Nb2O2F3 [C2/c]
functional: r²SCAN
remark: the magnetic order is undecided
maximum atomic magnetic moment μ_max: 0.21 Bohr magnetons
saturation magnetisation μ_0M_s: 0.00 T
energy change from FM to the most stable non-FM ordering: -1 meV per magnetic atom

CoIn12V3O28 [Imm2]
functional: r²SCAN
remark: the magnetic order is undecided
maximum atomic magnetic moment μ_max: 1.20 Bohr magnetons
saturation magnetisation μ_0M_s: 0.04 T
energy change from FM to the most stable non-FM ordering: 1 meV per magnetic atom

Sc3Sn [P6_3/mmc]
functional: r²SCAN
maximum atomic magnetic moment μ_max: 0.57 Bohr magnetons
saturation magnetisation μ_0M_s: 0.30 T
spin polarization ratio at the Fermi energy (absolute value): 21 %
energy change from FM to the most stable non-FM ordering: 24 meV per magnetic atom

MnPd3Cu4 [Immm]
functional: r²SCAN
maximum atomic magnetic moment μ_max: 4.12 Bohr magnetons
saturation magnetisation μ_0M_s: 0.00 T
spin polarization ratio at the Fermi energy (absolute value): 0.00 %
energy change from FM to the most stable non-FM ordering: -17 meV per magnetic atom

MnRuSb6 [C2/m]
functional: r²SCAN
remark: the magnetic order is undecided
maximum atomic magnetic moment μ_max: 3.46 Bohr magnetons
saturation magnetisation μ_0M_s: 0.17 T
spin polarization ratio at the Fermi energy (absolute value): 16 %
energy change from FM to the most stable non-FM ordering: 2 meV per magnetic atom

Fe2Co21B6 [Fm-3m]
functional: r²SCAN
maximum atomic magnetic moment μ_max: 3.14 Bohr magnetons
saturation magnetisation μ_0M_s: 1.52 T
spin polarization ratio at the Fermi energy (absolute value): 60 %
energy change from FM to the most stable non-FM ordering: 25 meV per magnetic atom

YCoSi [P4/nmm]
functional: r²SCAN
maximum atomic magnetic moment μ_max: 0.93 Bohr magnetons
saturation magnetisation μ_0M_s: 0.00 T
spin polarization ratio at the Fermi energy (absolute value): 0.00 %
energy change from FM to the most stable non-FM ordering: -17 meV per magnetic atom

Ca3PbV12O32 [C2/m]
functional: HSE06
remark: the magnetic order is undecided
maximum atomic magnetic moment μ_max: 0.77 Bohr magnetons
saturation magnetisation μ_0M_s: 0.07 T
energy change from FM to the most stable non-FM ordering: 0.0 meV per magnetic atom

Zr2Mo3Co [P6_3/mmc]
functional: r²SCAN
maximum atomic magnetic moment μ_max: 1.56 Bohr magnetons
saturation magnetisation μ_0M_s: 0.00 T
spin polarization ratio at the Fermi energy (absolute value): 0.00 %
energy change from FM to the most stable non-FM ordering: -40 meV per magnetic atom

Cd8Zn3RuTe12 [P1]
functional: r²SCAN
maximum atomic magnetic moment μ_max: 1.30 Bohr magnetons
saturation magnetisation μ_0M_s: 0.00 T
energy change from FM to the most stable non-FM ordering: -1 meV per magnetic atom

Ba3Ti3O8 [C2/m]
functional: HSE06
maximum atomic magnetic moment μ_max: 0.65 Bohr magnetons
saturation magnetisation μ_0M_s: 0.00 T
energy change from FM to the most stable non-FM ordering: -33 meV per magnetic atom

Cr3B2 [P4/mbm]
functional: r²SCAN
maximum atomic magnetic moment μ_max: 1.08 Bohr magnetons
saturation magnetisation μ_0M_s: 0.00 T
spin polarization ratio at the Fermi energy (absolute value): 0.00 %
energy change from FM to the most stable non-FM ordering: -10 meV per magnetic atom

LiFe6Ga6 [Immm]
functional: r²SCAN
maximum atomic magnetic moment μ_max: 2.41 Bohr magnetons
saturation magnetisation μ_0M_s: 0.00 T
spin polarization ratio at the Fermi energy (absolute value): 0.00 %
energy change from FM to the most stable non-FM ordering: -29 meV per magnetic atom

SrNiIr [Imma]
functional: r2SCAN+rVV10
maximum atomic magnetic moment μ_max: 0.29 Bohr magnetons
saturation magnetisation μ_0M_s: 0.07 T
spin polarization ratio at the Fermi energy (absolute value): 4 %
energy change from FM to the most stable non-FM ordering: 4 meV per magnetic atom

BaNpO4 [Pbcm]
functional: HSE06
maximum atomic magnetic moment μ_max: 0.88 Bohr magnetons
saturation magnetisation μ_0M_s: 0.00 T
energy change from FM to the most stable non-FM ordering: -3 meV per magnetic atom

Co7Pt3 [C2/m]
functional: r2SCAN+rVV10
maximum atomic magnetic moment μ_max: 2.14 Bohr magnetons
saturation magnetisation μ_0M_s: 1.42 T
spin polarization ratio at the Fermi energy (absolute value): 66 %
energy change from FM to the most stable non-FM ordering: 76 meV per magnetic atom

Mn3CoB4 [Pm]
functional: r²SCAN
maximum atomic magnetic moment μ_max: 2.28 Bohr magnetons
saturation magnetisation μ_0M_s: 1.20 T
spin polarization ratio at the Fermi energy (absolute value): 31 %
energy change from FM to the most stable non-FM ordering: 52 meV per magnetic atom

Ta4H3Se2S6 [P-6m2]
functional: r²SCAN
maximum atomic magnetic moment μ_max: 0.34 Bohr magnetons
saturation magnetisation μ_0M_s: 0.00 T
energy change from FM to the most stable non-FM ordering: -29 meV per magnetic atom

Sc4V23PdGe24 [C2]
functional: r²SCAN
maximum atomic magnetic moment μ_max: 0.75 Bohr magnetons
saturation magnetisation μ_0M_s: 0.00 T
spin polarization ratio at the Fermi energy (absolute value): 2 %

Hg15Cd16MoO16Se16 [P1]
functional: r²SCAN
remark: the magnetic order is undecided
maximum atomic magnetic moment μ_max: 1.36 Bohr magnetons
saturation magnetisation μ_0M_s: 0.02 T
spin polarization ratio at the Fermi energy (absolute value): 1 %
energy change from FM to the most stable non-FM ordering: -1 meV per magnetic atom

L10 FeAu
functional: r²SCAN
maximum atomic magnetic moment μ_max: 3.21 Bohr magnetons
saturation magnetisation μ_0M_s: 1.21 T
spin polarization ratio at the Fermi energy (absolute value): 51 %
energy change from FM to the most stable non-FM ordering: 47 meV per magnetic atom
measured: FeAu (P4/mmm): ordered moment = 2.5 μB (film, for Fe)

Gd5Pd2Sb [I4/mcm]
functional: r²SCAN
maximum atomic magnetic moment μ_max: 7.36 Bohr magnetons
saturation magnetisation μ_0M_s: 2.17 T
spin polarization ratio at the Fermi energy (absolute value): 43 %
energy change from FM to the most stable non-FM ordering: 13 meV per magnetic atom

Gd3NbO7 [Cmcm]
functional: r2SCAN+rVV10
remark: the magnetic order is undecided
maximum atomic magnetic moment μ_max: 6.87 Bohr magnetons
saturation magnetisation μ_0M_s: 0.00 T
energy change from FM to the most stable non-FM ordering: -3 meV per magnetic atom

LaGdC4 [Cmmm]
functional: r²SCAN
maximum atomic magnetic moment μ_max: 6.96 Bohr magnetons
saturation magnetisation μ_0M_s: 0.00 T
spin polarization ratio at the Fermi energy (absolute value): 0.00 %
energy change from FM to the most stable non-FM ordering: -15 meV per magnetic atom